DFT results

r2SCAN+D3(BJ) run on C₁₃H₁₀N₄O₅ (#5), P = 0.5 GPa finished: average volume per atom = 9 Å³/atom [experiment: C13H10N4O5 (C2) at ambient pressure: volume 9.89 Å³/atom (120 K, diffraction)]
HSE06 run on TiTaSnS₆ (#8) finished: calculated band gap = 0.0 eV
r2SCAN run on NbAu₂ (#191), +1% (0001) biaxial strain (remark: doubtful) finished: average Fermi velocity = 5.983 10⁵ m/s
MACE-MPA-0 (machine-learned potential) run on Ga₃InN₂As₂ (#6) finished: Debye temperature derived from elastic moduli = 293.1 K
PBEsol run on Ca₈Li₆AlCd (#65), using the Ca₈Zn₆AlCd cell parameters finished: D(E) averaged from about 0.4 eV below to about 0.4 eV above EF = 0.776 states/eV per atom
WC run on Fe₂WCSn (#123) finished: D(E) averaged from about 0.2 eV below to about 0.2 eV above EF = 0.633 states/eV per atom, spin polarization near EF = -43.32 %, largest atomic spin magnetic moment = 1.824 μB
WC run on AlB2-type vanadium diboride, -2.4% (0001) biaxial strain finished: average volume per atom = 7 Å³/atom [experiment: unstrained VB2 (P6/mmm): volume 7.93 Å³/atom (295 K, diffraction)]
r2SCAN+D3(BJ) run on 1T''-niobium ditelluride finished: a-axis lattice constant = 14.67 Å, unit cell dimension b = 3.665 Å, unit cell dimension c = 9.390 Å, crystallographic density Dx = 7.324 g/cm3, avg. NN distance rNN = 2.741 Å, lattice parameter β (conventional cell) = 110.3 ° [experiment: a = 19.39, b = 3.642, c = 9.375 Å (distorted 1T (1T') monoclinic, 300 K, X-ray diffraction, on the paper's own axes), density 7.6 g/cm³]
r2SCAN run on Pd2Sn3 (P63/mmc), -3% biaxial strain in the (10-10) plane finished: D(E) averaged from about 0.2 eV below to about 0.2 eV above EF = 0.298 states/eV per atom, E_strain = 15.74 meV per atom, half-trace of the in-plane stress tensor (compression negative) = -3.713 GPa
optB88-vdW run on Ta₇Cu₆ (#166) finished: D(E) averaged from about 0.4 eV below to about 0.4 eV above EF = 0.778 states/eV per atom
r2SCAN run on Zr₃TaC₂ (#12) (remark: doubtful: the cells may differ in a second way, such as a distortion that only some of them made, so their differences needn't come from the stated change) finished: relative energy E_rel (reference: P-3m1 ordering) = -13.59 meV per atom
HSE06+D3 run on Si2H2Cl4 (P21/c), at 2 GPa finished: calculated band gap = 5.8 eV